First-principles data

[LAK] lithium tin tungsten oxide (Li2SnWO6) (R3): computed direct band gap = 3.532 eV
[LAK] CaNdZnTaO6 (F-43m) (remark: doubtful: it includes the strain energy of another functional's geometry): formation energy per atom = -2.9 eV per atom
[PBEsol] Hf2ZrCN2 (C2), C2 ordered phase: formation energy per atom = -1.7 eV per atom
[vdW-DF-cx] Mg2HfGeO6 (R3) (remark: doubtful: it includes the strain energy of another functional's geometry): formation energy per atom = -2.8 eV per atom
[PET-MAD-S 1.6 (machine-learned potential)] chalcopyrite AgAlSe2 (I-42d): cell volume per atom = 25 Å3/atom [measured: volume = 23.83 Å³/atom (diffraction)]
[PBE] magnesium beryllium arsenide (MgBe2As2) (P-3m1), using the MgBe2P2 cell parameters (remark: doubtful: the gap is so narrow that the bands may be crossed or inverted): computed direct band gap = 2.597 eV
[PET-OMat-S (machine-learned potential)] Ge2CoZnS4 (P4/mmm) (remark: without LO-TO splitting): highest optical phonon frequency at Γ = 456 cm^-1
[LDA] Cs3BrI2 (P4/mmm): electron effective mass = 0.28 m_0
[PBEsol] ZnCdGaIn3O8 (R3m): formation energy per atom = -1.6 eV per atom
[PBE+D3(BJ)] Zn2AsBr (P3m1): lowest q = 0 optical phonon frequency ν_opt (minus sign if imaginary) = 30.20 cm^-1
[HSE06@PBE] HfSnSi2O8 (I-4m2), uniaxial [001] strain of -0.5%: computed direct band gap = 4.795 eV
[PBEsol] tin monoselenide, 2D sheet: computed energy gap = 0.7 eV
[PET-OMat-S+D3(BJ) (machine-learned potential)] trigonal tellurium (P3_121), uniaxial [1-100] strain of -1.5% (remark: without LO-TO splitting): highest optical phonon frequency at Γ = 135 cm^-1 [measured: unstrained Te (P3221): highest zone-centre phonon = 142 cm⁻¹ (Raman)]
[PBE] zinc silicon nitride (R3m): lowest q = 0 optical phonon frequency ν_opt (minus sign if imaginary) = 182.1 cm^-1
[PBEsol0] In4Ga2P3Sb3 (Cm), (001)-plane biaxial strain: -1.6%: computed direct band gap = 1.112 eV
[SevenNet-0 (machine-learned potential)] gallium aluminum arsenide (Ga5AlAs6) (Cm), uniaxial [001] strain of +0.8%: strain-induced change in total energy = 0.354 meV atom⁻¹, tension-positive uniaxial stress = 0.598 GPa
[PBEsol] Ba2CuTeSe6 (I4/m): unit-cell edge length a = 6.690 Å, c lattice constant = 12.38 Å, ρ = 5.633 g/cc, ⟨d_NN⟩ = 2.695 Å
[optB88-vdW] Sc2InAl2N5 (I4/mmm): harmonic average of the effective mass of holes over crystal directions = 0.343 m_0
[PBE] spinel cadmium ferrite (Fd-3m) (remark: not the ground state): spin polarisation of the electronic states near the Fermi level = -4.58 %, highest spin magnetic moment among all atomic sites = 3.924 μB
[HSE06] lanthanum lutetium oxide (P3m1), using the LaScO3 cell parameters: computed energy gap = 5.8 eV [measured: unstrained LaLuO3 (perovskite, Pnma): optical gap = 5.6 eV]
[PBEsol] Rb2SnBrClI4 (I4mm) (remark: without LO-TO splitting): highest optical phonon frequency at Γ = 263 cm^-1
[MACE-MPA-0 (machine-learned potential)] RuCu2Al3 (Fmm2) (remark: without LO-TO splitting): highest optical phonon frequency at Γ = 385 cm^-1
[PET-OMat-S+D3(BJ) (machine-learned potential)] gallium aluminum phosphide (GaAl4P5) (R3m): formation energy per atom = -0.5 eV per atom
[LDA] indium(I) iodide, 2D sheet: ionization potential = 4.8 eV
[GFN1-xTB (tight binding)] WMo3S4Se4 (Cm), uniaxial [001] strain of +1.5% (remark: doubtful): harmonic average of the effective mass of holes over crystal directions = 2.185 m_0
[SevenNet-l3i5 (machine-learned potential)] zirconium titanate (P2_1/m), +1.5% biaxial strain in (100), no Poisson relaxation: strain-induced change in total energy = 4.983 meV atom⁻¹, average in-plane stress (σ_xx + σ_yy)/2 (tensile > 0) = 4.521 GPa
[HSE06@PBE] Ge2SSe, 2D sheet, +2% in-plane uniaxial strain perpendicular to the shortest lattice vector: CBM depth below vacuum = 3.1 eV
[r2SCAN] manganese nickel nitride (Mn2Ni2N) (Cmmm) (remark: doubtful: it includes the strain energy of another functional's geometry): formation energy per atom = -0.3 eV per atom
[LDA] cubic STO, (001)-plane biaxial strain: +1.5%: electron effective mass = 0.54 m_0 [measured: SrTiO3 (Pm-3m): electron mass = 1.8 mₑ (roughly, a density-of-states mass, at light doping, below 9 K, from the electronic specific heat, on Nb-doped single crystals)]
[SCAN] Ag2CuSn intermetallic (Pmn2_1): N(E) within ~0.2 eV of E_F = 0.243 states/eV per atom
[r²SCAN+D3(BJ)-ATM] diamond (carbon), (001)-plane biaxial strain: +1.5%: cell volume per atom = 6 Å3/atom [measured: unstrained C (Fd-3m): volume = 5.67 Å³/atom (diffraction)]
[PET-OMat-S (machine-learned potential)] rock-salt chromium mononitride (Fm-3m) (remark: not the ground state): cell volume per atom = 9 Å3/atom [measured: volume = 8.92 Å³/atom (diffraction)]